Computed values

At the LDA level, wurtzite magnesium telluride shows a calculated energy band gap of 2.43 eV. Experiment gives it a band gap of 3.49 eV (β, wurtzite, direct).
According to HSE06@PBE, a two-dimensional structure of Au2WS4 (P-42m, tetragonal) (2 layers) has a calculated energy band gap of 1.55 eV.
At the revTPSS level, Pd3Pt2NiSiGe2 (Pm) shows a calculated energy band gap of 0.00 eV.
At the PBE+D3 level, CeAgCuGe2 (I-4m2) shows a calculated energy band gap of 0.00 eV.
At the HSE level, ordered Ga0.6Al0.4P0.8As0.2 (R3m, rhombohedral) shows a calculated energy band gap of 1.98 eV.
According to GGA-PBE, the (11-20) surface of Cr3Te2Se (P-6m2) (3.8 Å film) has a calculated energy band gap of 0.00 eV.
According to HSE06@PBE, a (110) slab of chalcopyrite magnesium silicon arsenide (I-42d, tetragonal) (8.4 Å film) has a calculated energy band gap of 1.53 eV. Experiment gives bulk MgSiAs2 (I-42d) a band gap of 1.83 eV.
At the r2SCAN+D4 level, Sb2SeTe2 (R3m, rhombohedral) shows a calculated energy band gap of 0.21 eV. As measured, Sb2SeTe2 (alloy, R-3m) has a band gap of 0.42 eV (98 K, FTIR).